## Mn$_3$Fe$_3$Pt$_2$Ni$_2$ (space group P4mm)
DFT (PBEsol) results
lattice constant a: 2.719 Å
lattice constant c: 16.54 Å
density: 11.41 g/cm³
mean distance to the nearest neighbour: 2.487 Å

## CoNi$_4$ (space group R$\bar{3}$m), under uniaxial strain of -1.2% in the [0001] direction
DFT (PBEsol) results
lattice constant a: 2.453 Å
lattice constant c: 29.66 Å
density: 9.469 g/cm³
mean distance to the nearest neighbour: 2.426 Å
shortest distance from Co to its first shell of neighbours: 2.423 Å
longest distance from Co to its first shell of neighbours: 2.453 Å

## Ag$_2$HgSiSe$_2$Te$_2$ (space group Pm), under uniaxial strain of -3.6% in the [001] direction
DFT (r2SCAN) results
lattice constant a: 7.393 Å
lattice constant b: 8.800 Å
lattice constant c: 7.272 Å
density: 6.309 g/cm³
mean distance to the nearest neighbour: 2.491 Å
shortest distance from Si to its first shell of neighbours: 2.280 Å

## Nb$_4$Mn$_4$As$_7$ (space group Fmm2)
DFT (PBE) results
lattice constant a: 5.176 Å
lattice constant b: 18.76 Å
lattice constant c: 18.62 Å

## Ni
DFT (PBEsol) results
lattice constant a: 3.461 Å
density: 9.401 g/cm³
mean distance to the nearest neighbour: 2.448 Å
shortest distance from Ni to its first shell of neighbours: 2.448 Å
longest distance from Ni to its first shell of neighbours: 2.448 Å
measured: a = 3.524 Å (diffraction), density = 8.9 g/cm³ (cubic, 293 K)

## Ni$_4$AgSe$_8$ (space group F$\bar{4}$3m), under uniaxial strain of +2.4% in the [111] direction
DFT (r2SCAN) results
lattice constant a: 10.20 Å
density: 6.098 g/cm³
mean distance to the nearest neighbour: 2.406 Å
shortest distance from Ag to its first shell of neighbours: 2.500 Å
longest distance from Ag to its first shell of neighbours: 2.514 Å
mean transverse strain: -0.799 %

## Au3Cu4Si (space group P4/mmm), at 3 GPa
DFT (r2SCAN) results
lattice constant a: 2.785 Å
lattice constant c: 14.24 Å
density: 13.12 g/cm³
mean distance to the nearest neighbour: 2.615 Å
shortest distance from Cu to its first shell of neighbours: 2.492 Å
longest distance from Cu to its first shell of neighbours: 3.053 Å

## Ru$_3$NiAl$_6$ (space group Amm2)
DFT (PBEsol) results
lattice constant a: 4.316 Å
lattice constant b: 4.315 Å
lattice constant c: 14.27 Å
density: 6.549 g/cm³
mean distance to the nearest neighbour: 2.519 Å

## Pt$_2$Ag$_3$ (space group R$\bar{3}$m)
DFT (r2SCAN) results
lattice constant a: 2.814 Å
lattice constant c: 35.50 Å
density: 14.61 g/cm³
mean distance to the nearest neighbour: 2.814 Å

## Cs$_4$K$_2$SbP (space group P$\bar{6}$m2), under uniaxial strain of +2% in the [0001] direction
hybrid DFT (HSE06) results
lattice constant a: 6.050 Å
lattice constant c: 11.99 Å
density: 3.331 g/cm³
mean distance to the nearest neighbour: 3.678 Å
shortest distance from Cs to its first shell of neighbours: 3.786 Å
longest distance from Cs to its first shell of neighbours: 4.117 Å

## Co5Pd (space group P4/mmm)
DFT (PBEsol) results
lattice constant a: 2.538 Å
lattice constant c: 10.39 Å
density: 9.951 g/cm³
mean distance to the nearest neighbour: 2.442 Å
shortest distance from Pd to its first shell of neighbours: 2.538 Å
longest distance from Pd to its first shell of neighbours: 2.627 Å

## La2Au6Al (space group P-3m1), -0.8% uniaxial strain along [0001]
DFT (r2SCAN) results
lattice constant a: 6.384 Å
lattice constant c: 5.523 Å
density: 12.66 g/cm³
mean distance to the nearest neighbour: 2.729 Å
shortest distance from Au to its first shell of neighbours: 2.606 Å
longest distance from Au to its first shell of neighbours: 3.427 Å